DFT results

Pd2Au3Ni3 in C222, #21 by optPBE-vdW → mean atomic volume 15.0 A^3/atom
Mo2S3Te in P3m1, #156 by rVV10 → mean atomic volume 20.2 A^3/atom
Ti5WC3N3 in P4mm, #99 by GGA-PBEsol → mean atomic volume 9.7 A^3/atom
Zn2Cd3Se4Te in Cm, #8, at 4 GPa by r²SCAN → mean atomic volume 25.7 A^3/atom
GaCoOsHf in F-43m, #216 by revTPSS → mean atomic volume 14.3 A^3/atom
Cs2GeP2 in Ibam, #72, -2.4% biaxial strain in the (100) plane by r²SCAN → mean atomic volume 33.7 A^3/atom
Ga5PAsSb3 in R3m, #160 by r²SCAN → mean atomic volume 25.9 A^3/atom
AgZnCa3Ba in Imm2, #44 by HISS → mean atomic volume 35.1 A^3/atom
CaMnRhP2 in I-4m2, -1% uniaxial strain along [100] by r²SCAN → mean atomic volume 15.4 A^3/atom
Al2In4AsSb5 in P3m1, #156, -2% biaxial strain in the (0001) plane by HISS → mean atomic volume 30.5 A^3/atom
Au8ZrHf in P4/m, #83 by r²SCAN → mean atomic volume 17.9 A^3/atom
MgIn3 in Pm-3m by PBEsol+SOC → mean atomic volume 23.9 A^3/atom
VP in I41md, #109 by GGA-PBEsol → mean atomic volume 12.9 A^3/atom; vs experimental value: VP (P63/mmc): volume 13.62 Å³/atom (diffraction)
Zn5S4Te in R3m, #160 by MACE-MPA-0+D3(BJ) (machine-learned potential) → mean atomic volume 21.0 A^3/atom
Cu4NiZr in F-43m, #216 by r²SCAN → mean atomic volume 13.0 A^3/atom
Mg6S3OSe2 in P1 by SevenNet-l3i5 (machine-learned potential) → mean atomic volume 21.8 A^3/atom
InCdTi10 in C2/m, #12, -2% uniaxial strain along [100] by HSE12 → mean atomic volume 17.6 A^3/atom
Al5CuLa in P4/mmm, #123 by SCAN+rVV10 → mean atomic volume 18.9 A^3/atom
rock-salt ScN in Fm-3m, +4.5% uniaxial strain along [111] by SCAN → mean atomic volume 11.7 A^3/atom; vs experimental value: unstrained ScN (Fm-3m): volume 10.94 Å³/atom (diffraction)
SnNi2Ti in Fm-3m, #225 by DFT-LDA → mean atomic volume 13.4 A^3/atom; vs experimental value: volume 14.11 Å³/atom (diffraction)
AgCu3Ba2O4 in C2/m, #12 by r²SCAN → mean atomic volume 17.0 A^3/atom
LiSr2CuO4 in P4/mmm by GGA-PBEsol → mean atomic volume 13.0 A^3/atom
Al2B2As3P in Pm, #6 by r²SCAN → mean atomic volume 17.4 A^3/atom
AlScO3 in R-3, #148 by r2SCAN+D3(BJ)-ATM → mean atomic volume 10.0 A^3/atom; vs experimental value: AlScO3 (Pnma): volume 9.30 Å³/atom (283 K, diffraction)
Ga2ZnTe2Se2 in C2, #5 by PBEsol+U+D3(BJ)-ATM → mean atomic volume 25.6 A^3/atom
Al4Pt4V3Ta in P-43m, #215 by PET-OMat-S (machine-learned potential) → mean atomic volume 17.5 A^3/atom
CuIrSc2 in Fm-3m, #225, +2.4% biaxial strain in the (110) plane by MACE-MPA-0 (machine-learned potential) → mean atomic volume 17.4 A^3/atom
high-temperature tetragonal NbPO5 by r2SCAN+D3(BJ)-ATM → mean atomic volume 12.0 A^3/atom; vs experimental value: NbPO5 (P4/n): volume 11.97 Å³/atom (diffraction)
CdMgSSe in P3m1, #156 by AM05 → mean atomic volume 25.7 A^3/atom
Sn2Zn2As3Sb in C2, #5 by SG4 → mean atomic volume 26.3 A^3/atom
TaRuCu in I4mm by optB88-vdW → mean atomic volume 14.8 A^3/atom
Ni8CrV in P4/m, #83 by HSE → mean atomic volume 10.6 A^3/atom